Computed values

At the r²SCAN + SOC level, Sr2CuTaO6 in C2/m shows a spin splitting ΔE_VB of 0.00 meV, a valence-band linear Rashba/Dresselhaus spin-splitting coefficient of 0.00 eV Å, a conduction-band spin splitting Δ_c of 0.00 meV and a conduction band spin splitting parameter α_c of 0.00 eV Å.
According to r²SCAN, rutile MgF2 in P42/mnm has an EFG V_zz (Mg) of 0.70 ×10²¹ V/m², a Mg-site field-gradient asymmetry parameter of 0.24, a magnitude of e²qQ/h at the Mg site of 3.37 MHz, a highest NQR transition frequency for Mg of 0.999 MHz, an EFG V_zz (F) of -4.72 ×10²¹ V/m² and a F-site field-gradient asymmetry parameter of 0.31. Experiment gives MgF2 (P42/mnm) a field gradient asymmetry of 0.32 (for Mg, at the Mg site, by nuclear magnetic resonance, on a powder) and a quadrupole coupling of 3.51 MHz (for Mg, for ²⁵Mg, by nuclear magnetic resonance, on a powder).
According to r²SCAN, TaNb₆Sb in Pm3̄, #200 has an absorption cross section per particle volume (C_abs/V) for a small sphere immersed in water, 400 to 700 nm of 12 μm²/μm³ and an absorption cross section per particle volume (C_abs/V) for a small sphere immersed in water, 700 to 1350 nm of 3.1 μm²/μm³.
According to r²SCAN shifted to the HSE06 gap, NaUO₂(AsO₄) in P1̄, #2 has a refractive index at 589 nm at 29° to the c axis of 1.71, a refractive index at 589 nm in a direction 31° from the b axis of 1.75 and a n (λ = 589 nm, E at 59° to a) of 1.77.
According to r²SCAN+rVV10, RbTlNpSe₃ in P2₁/m, #11 has a nearest-neighbour Np–Se distance of 2.70 Å, a nearest-neighbour Tl–Se distance of 3.05 Å and a nearest-neighbour Rb–Se distance of 3.34 Å.
At the HSE level, KCo₂ScF₈ in C2/m, #12 shows a largest absolute integrated magnetization in any Co atomic sphere of 2.61 μ_B.
According to r²SCAN+rVV10, C₂₈H₂₀CuN₆O₈S₂ in P1̄, #2 has a mean Bader effective charge Q_B of Cu of 1.16 e, a mean Bader effective charge Q_B of C of 0.23 e, a mean Bader effective charge Q_B of O of -0.86 e, a mean Bader effective charge Q_B of N of -0.76 e, a mean Bader effective charge Q_B of H of 0.17 e and a mean Bader effective charge Q_B of S of 0.28 e.
At the r²SCAN level, Ca₂Fe₂Si₂C in C2/m, #12 shows an ω_p of 2.81 eV, a square root of the mean-square Fermi velocity of 2.93 ×10⁵ m/s, a λ × ρ_0 of 20.1 ×10⁻¹⁶ Ω m², a smallest principal plasma frequency of 1.60 eV, a largest principal plasma frequency of 3.61 eV and a ρ_0λ along the best axis of 12.6 ×10⁻¹⁶ Ω m².
At the r²SCAN level, HfMnRh₂ in P4/mmm, #123 shows an ε_2 at 0.5 eV excluding the intraband (Drude) term of 14, an ε_2 at 0.75 eV excluding the intraband (Drude) term of 16, an ε_2 at 1 eV excluding the intraband (Drude) term of 19, an ε_2 at 1.25 eV excluding the intraband (Drude) term of 21, an ε_2 at 1.5 eV excluding the intraband (Drude) term of 25 and an ε_2 at 2 eV excluding the intraband (Drude) term of 27.
According to r²SCAN, YSc₁₂In₃ in P4/mmm, #123 has a volume dependence of the magnetic moment, ∂ln m/∂ln V of 0.06 and a bulk modulus of elasticity of 59.7 GPa.
According to r²SCAN, Li4RhO4 in P-1 has an effective hole mass 26° away from the [101̄] direction of 2.2 mₑ and an effective hole mass 12° away from the [101] direction of 4.6 mₑ.
According to r²SCAN, LaMgSi in I4/mmm, #139 has a nearest-neighbour Mg–Si distance of 2.95 Å and a nearest-neighbour La–Si distance of 3.13 Å.
According to r²SCAN, TiIr₂Ga₂ in Pmmn, #59 has an optical dielectric constant (real part, 633 nm) of 6.1 and an ε″(633 nm) of 24.
According to r²SCAN+rVV10, Ge₃TeSe₂ in P3m1, #156 has an in-plane electron effective mass m*_ab of 0.34 mₑ and a m_e*[001] of 0.12 mₑ.
At the r²SCAN level, Sr₂Y₂Sn₂O in I4/mmm, #139 shows a R at λ = 450 nm of 44 %, a R at λ = 550 nm of 43 %, a R at λ = 633 nm of 35 % and a R at λ = 650 nm of 35 %.
According to HSE, NiS₃O₉ in Cc, #9 has a calculated smallest direct gap of 3.66 eV.